First-principles data

C16H4Cl4N4 (P-1), (001)-plane biaxial strain: +0.5%
functional: r2SCAN+rVV10
V/N: 12.3 A^3/atom
observed: unstrained C16H4Cl4N4 (P-1): volume = 12.89 Å³/atom (296 K, diffraction)

CaCuO2 (Cmmm), +0.5% [001] uniaxial strain
functional: vdW-DF-cx
density of electronic states g(E) within roughly 0.2 eV on either side of the Fermi level: 0.266 states/eV per atom

LaPdCuZn (R3m)
functional: r2SCAN+SOC
density of electronic states g(E) within roughly 0.2 eV on either side of the Fermi level: 0.583 states/eV per atom
mean Fermi velocity ⟨v_F⟩: 5.113 10⁵ m/s

CeAgCd2 (Pm-3m)
functional: PBEsol
V/N: 22.3 A^3/atom